DFT results

* BaMnP2Se8 (No. 147): PBEsol largest spin moment on one atom 2.578 μB
* PbTi3O7 (No. 11), vanadium substituting for Ti (site 3 of 3), 1 out of 12: RS-DDH (remark: doubtful: differences from other cells or methods may come from unequal k-meshes, smearings or other settings) largest spin moment on one atom 0.779 μB
* In2TiF6 (No. 12), S_F (site 1 of 2), 1 out of 18: vdW-DF-C09 largest spin moment on one atom 0.235 μB
* CsVSSe2 (010) surface (No. 2), slab thickness = 19.7 Å: HSE06 largest spin moment on one atom 1.530 μB
* Ba2ZnO3 (No. 15), Mn_Zn, 1 out of 4: HSE06 (remark: doubtful: differences from other cells or methods may come from unequal k-meshes, smearings or other settings) largest spin moment on one atom 4.104 μB
* λ-MnO2: r2SCAN (remark: not the ground state) largest spin moment on one atom 2.711 μB; vs expt.: MnO2 (rutile, P42/mnm): ordered moment = 2.34 μB (for Mn, neutron scattering)
* KMnF3 (No. 140): r2SCAN largest spin moment on one atom 4.382 μB; vs expt.: KMnF3 (Pnma): ordered moment = 4.8 μB (for Mn, 10 K, neutron powder diffraction)
* WMn2Si (No. 123), Al_Si, 1 out of 8: SCAN+rVV10 largest spin moment on one atom 0.093 μB
* melilite-type Be2Pr2GeO7: HSE06 (remark: not the ground state) largest spin moment on one atom 1.900 μB
* NaLaNiWO6 (P21/m): PBEsol largest spin moment on one atom 1.559 μB
* KGdS2 (R-3m): HISS largest spin moment on one atom 7.011 μB
* BaVS2O8 (No. 148): r2SCAN largest spin moment on one atom 2.460 μB
* Cs2AgCuO4 (Amm2), neutral Cu vacancy, 32-atom cell: r2SCAN (remark: doubtful) largest spin moment on one atom 0.749 μB
* Fe2P2O7, (010)-oriented film, thickness of about 12 Å, with substitution of the outermost Fe by Co: HSE06 largest spin moment on one atom 3.554 μB
* Ni4B4ClF19 (No. 5): vdW-DF-cx (remark: not the ground state) largest spin moment on one atom 1.731 μB
* Mg2SiO4 (Fd-3m), Lu substituting for Mg, 1 in 8: HSE06 (remark: doubtful: differences from other cells or methods may come from unequal k-meshes, smearings or other settings) largest spin moment on one atom 0.187 μB
* GdAlO3 perovskite (100) surface, slab thickness = 5.3 Å: PBEsol+SOC largest spin moment on one atom 6.734 μB, largest orbital moment on one atom, in size 0.021 μB
* double perovskite Ca2ScOsO6 (010) surface, slab thickness = 11.2 Å: PBEsol (remark: not the ground state) largest spin moment on one atom 1.458 μB
* SrLa2O4 (No. 63), Ba_La, x_Ba = 12.5%: PBEsol+D3 (remark: doubtful: the cells may differ in a second way, such as a distortion that only some of them made, so their differences needn't come from the stated change) largest spin moment on one atom 0.193 μB
* CsUAgSe3 (110) surface (No. 63), slab thickness = 4.0 Å: r2SCAN largest spin moment on one atom 2.063 μB
* Cr2O3, (010)-oriented film, thickness t ≈ 8 Å: HSE06 (remark: not the ground state) largest spin moment on one atom 2.903 μB
* KGdTe2 (R-3m): TASK largest spin moment on one atom 6.785 μB
* Ni2PtF8 (No. 12): r²SCAN+rVV10 (remark: not the ground state) largest spin moment on one atom 1.752 μB
* CoC6N6H3 (No. 162), V_H^{0}, calculated in a cell of 32 atoms: HSE06 (remark: doubtful: differences from other cells or methods may come from unequal k-meshes, smearings or other settings) largest spin moment on one atom 0.141 μB
* V2CdBr6 (C2/m), sheet, 2 layers: rVV10 (remark: not the ground state) largest spin moment on one atom 2.657 μB
* MnSbS2Cl (Pnma): r²SCAN+rVV10 (remark: not the ground state) largest spin moment on one atom 4.492 μB
* Mn2Cl2BrI (Cm): LDA largest spin moment on one atom 4.265 μB
* Sc2VO5 (No. 82): TASK largest spin moment on one atom 1.321 μB
* FeTa2O6 (No. 12): r²SCAN+rVV10 largest spin moment on one atom 3.494 μB; vs expt.: FeTa2O6 (P42/mnm): ordered moment = 4.08 μB (for Fe)
* wurtzite-stannite Cu2MnSiSe4: mBJ largest spin moment on one atom 4.243 μB
* BaCrSn2F8 (No. 2): HLE16 largest spin moment on one atom 3.876 μB
* Ruddlesden-Popper Sr3Mn2O7: r2SCAN (remark: not the ground state) largest spin moment on one atom 2.562 μB